DFT results

| Formula | Symmetry | Theory | Calculated minimum vertical band gap [eV] | experiment |
|---|---|---|---|---|
| ZnMgO2 | Cmmm | revPBE0 | 4.552 | ZnMgO2 (alloy, P63mc): band gap 4.5 eV (film) |